{"compound": "Ca3PbSe4", "space_group": "Pmmm", "method": "r²SCAN", "net spin moment [μ_B/atom]": 0.0}
{"compound": "CdGa2SnAs4(102)", "space_group": "I-42m", "method": "r2SCAN+rVV10", "E_vac − E_VBM [eV]": 5.1}
{"compound": "Bi16Mg7PtO48", "space_group": "Fmmm", "method": "r2SCANh", "mean atomic volume [Å3/atom]": 13}
{"compound": "Hg4CdGa2Te8", "space_group": "I-4m2", "system": "neutral V_Hg defect, mercury chemical potential at its upper limit", "method": "r2SCAN+rVV10", "formation energy E_f [eV]": 1.0}
{"compound": "RbCOF3", "space_group": "P21/c", "method": "r2SCAN+rVV10", "bulk modulus K [GPa]": 22}
{"compound": "LaNiRuGe2(001)", "space_group": "P4/nmm", "method": "learned potential, on a structure that it relaxed and DFT didn't", "CO adsorption energy E_ads by machine-learned force field (MLFF-optimised geometry, not re-optimised with DFT) [eV]": -0.91}
{"compound": "Lu2Te3", "space_group": "Fddd", "method": "r2SCAN+rVV10", "calculated band gap [eV]": 0.8}
{"compound": "ScNiB2", "space_group": "Pnma", "method": "r²SCAN", "mean atomic volume [Å3/atom]": 10}
{"compound": "HfSiO4", "space_group": "I41/amd", "system": "gap: HSE06, wavelength: 193, thickness: 500", "method": "r2SCAN with independent particles and HSE06's gap", "polarization-dependent absorption edge shift [eV]": 0.00, "absorption coefficient at 193 nm [per μm]": 0.00, "theoretical maximum solar cell efficiency for a film 500 nm thick [%]": 0.0, "high-frequency dielectric constant ε∞ in the independent-particle approximation": 3.46, "reciprocal dispersive power": 62.3, "observed": "HfSiO4 (phase not stated): electronic permittivity 3.8"}
{"compound": "Ca5Pd6Ge6", "space_group": "Im-3m", "method": "RPBE", "remark": "−1.60 eV on another face", "DFT-RPBE CO adsorption energy [eV]": -0.82}
{"compound": "Na2AgSb", "space_group": "Cmcm", "method": "r²SCAN", "mean atomic volume [Å3/atom]": 26, "observed": "volume 26.50 Å³/atom (diffraction)"}
{"compound": "ZnMnFe4O8", "space_group": "F-43m", "method": "r2SCAN+U", "free energy of adsorption ΔG_ads of OH [eV]": 0.94, "oxygen evolution overpotential η [V]": 0.99, "free energy change from *OH to *O [eV]": 2.22, "absolute deviation of ΔG_O − ΔG_OH from 1.6 eV [eV]": 0.62}
{"compound": "Pd15P2", "space_group": "R-3", "method": "r2SCAN+rVV10", "shear modulus [GPa]": 30, "elastic modulus [GPa]": 85}
{"compound": "VSiO3", "space_group": "C2/c", "system": "face: (1 0 1)", "method": "r2SCAN+U, with faces that a learned potential relaxed and DFT didn't", "5 nm particle formation energy from slabs optimized with a machine learning potential rather than DFT [eV atom⁻¹]": -2.611}
{"compound": "Ti13O22(100)", "space_group": "Cmce", "method": "r²SCAN", "γ_surf [J m⁻²]": 1.1}
{"compound": "Li2SrZn", "space_group": "R3m", "method": "rev-vdW-DF2", "mean atomic volume [Å3/atom]": 26}
{"compound": "Sr4GaSb", "space_group": "Pmn21", "method": "r2SCAN+rVV10", "formation energy from the elements [eV atom⁻¹]": -0.7}
{"compound": "Ca2FeRuB2", "space_group": "P-4m2", "method": "r2SCAN+rVV10", "net spin moment [μ_B/atom]": 0.3}
{"compound": "Bi2Mg4O9", "space_group": "P-3c1", "system": "Zr_Bi defect", "method": "r2SCAN, against HSE06's band edges", "donor level below the CBM [eV]": 1.78, "acceptor energy level EA measured from the top of the valence band [eV]": 1.11, "deepest defect energy level (above the VBM or below the CBM, whichever is closer) [eV]": 1.11}
{"compound": "NbH", "space_group": "Cmme", "method": "r²SCAN", "remark": "with most of the surface rearranged", "elongation of the Wulff shape": 1.03, "Wulff shape flatness": 1.03, "Wulff area ratio A_{hkl}/A_total for the dominant form [%]": 50, "Wulff-shape surface energy Σγ_hkl A_hkl/ΣA_hkl [J m⁻²]": 1.74, "formation energy E_f of 5 nm NPs [eV atom⁻¹]": -0.061, "sphericity of the equilibrium crystal shape": 0.93}
{"compound": "Ba3SrZrN4", "space_group": "P-1", "system": "NSP calculation", "method": "r²SCAN", "calculated band gap [eV]": 1.6}
{"compound": "Ca4IrO6", "space_group": "R-3c", "method": "HSE06", "remark": "the magnetic order is undecided", "net spin moment [μ_B/atom]": 0.1}
{"compound": "AlN", "method": "r2SCAN+rVV10", "net spin moment [μ_B/atom]": 0.0}
{"compound": "Ti2Mo2C3(101)", "space_group": "C2/m", "method": "r²SCAN", "E_vac − EF [eV]": 4.1}